DFT results

1. Hf2CAs (P63/mmc), -1% biaxial strain in the (0001) plane: PBEsol+SOC volume per atom 15.2 Å³/atom
2. CuMnLi14O9 (P3): r2SCAN (remark: doubtful: the run may have ended in a false, metastable or unconverged electronic or spin state) DOS near EF (about ±0.4 eV) 0.290 states/eV per atom, spin polarization near the Fermi level -5.84 %, largest atomic spin magnetic moment 3.602 μB
3. ordered Si0.5Ge0.5 (P-3m1): GFN1-xTB (tight binding) (remark: without LO-TO splitting) ω_max(Γ) 385 cm^-1; vs measured: Si0.5Ge0.5 (diamond-type random alloy, Fd-3m): highest zone-centre phonon 490 cm⁻¹ (film, 300 K, Raman scattering)
4. AuCuNi5Ir (Immm): SOGGA (remark: doubtful: it includes the strain energy of another functional's geometry) enthalpy of formation 0.09 eV per atom
5. HfSnS2Te2 (P-3m1), +2% biaxial strain in the (0001) plane: rev-vdW-DF2 volume per atom 26.7 Å³/atom
6. Ga2B6N5P3 (P3m1), on the lattice of Al2B6N5P3: HSE06 computed VBM–CBM gap 1.22 eV
7. post-perovskite MnGeO3: MGGAC (remark: not the ground state) largest atomic spin magnetic moment 4.578 μB; vs measured: MnGeO3 (orthorhombic, Pbca): ordered moment 4.37 μB (for Mn, 1.1 K, Mn I site)
8. Ga2Co2Lu (I4/mmm): LDA (VWN) DOS near EF (about ±0.2 eV) 0.538 states/eV per atom
9. Al3Mo2 (I4/mmm), (001) in-plane biaxial strain of +1.2%: LDA DOS near EF (about ±0.2 eV) 0.517 states/eV per atom
10. In5Mn4Fe (P4/mmm): r2SCAN DOS near EF (about ±0.2 eV) 0.558 states/eV per atom, spin polarization near the Fermi level -51.72 %, largest atomic spin magnetic moment 3.505 μB
11. Ba2PdS (Imma): HSE06 volume per atom 33.8 Å³/atom
12. ScHf2Mg2 (I4/mmm): PBEsol enthalpy of formation 0.05 eV per atom
13. Nb2Si3C5 (I-4m2), (001) in-plane biaxial strain of -3.6%: SCAN DOS near EF (about ±0.2 eV) 0.255 states/eV per atom
14. Ni3Ru3Mo2 (P-6m2): r2SCAN-L (remark: doubtful: it includes the strain energy of another functional's geometry) enthalpy of formation -0.03 eV per atom
15. Sr4Sb2O (I4mm): PBEsol (remark: doubtful) static εr 26.1
16. Ni5Zn (Cmmm): PBEsol distance from nickel to the furthest atom in its first coordination sphere 2.496 Å
17. BiTaLi2Se6 (R-3): PBEsol volume per atom 22.9 Å³/atom
18. MnCu5P (P4/mmm): PBEsol DOS near EF (about ±0.2 eV) 0.487 states/eV per atom, spin polarization near the Fermi level -22.98 %, largest atomic spin magnetic moment 3.755 μB, MAE (positive for easy axis) -0.014 meV per atom, MCA energy density (+ easy axis, − easy plane) -0.172 MJ/m³, orbital magnetic moment μL of the most magnetic species 0.007 μB
19. GdCuIn (P-62m): SevenNet-l3i5 (machine-learned potential) arithmetic mean of the Voigt and Reuss shear moduli 18.27 GPa, isotropic Young's modulus in the Voigt–Reuss–Hill (VRH) scheme 50.47 GPa, elastic stiffness c11 101.6 GPa, elastic stiffness c12 51.91 GPa, elastic stiffness c13 67.53 GPa, elastic stiffness c33 70.38 GPa
20. H4MnO2Cl2 (C2/m), uniaxial strain ∥ [001]: +1.5%: CHGNet 0.3.0 (machine-learned potential) (remark: not the ground state; doubtful: it relaxed to a cell whose proportions differ from the given one's by over 8%) strain energy 0.133 meV per atom, uniaxial stress (+ tensile, − compressive) 0.180 GPa
21. Ni2Ca3O5 (Cmmm): BEEF-vdW DOS near EF (about ±0.2 eV) 0.455 states/eV per atom, spin polarization near the Fermi level -32.56 %, largest atomic spin magnetic moment 0.145 μB
22. Mn3Mg2S2Te3 (R3m): PBEsol computed VBM–CBM gap 0.00 eV
23. CdLaPS (R-3m): B3PW91 computed VBM–CBM gap 1.83 eV
24. Ag2PdY3 (P4/mmm): AM05 computed VBM–CBM gap 0.00 eV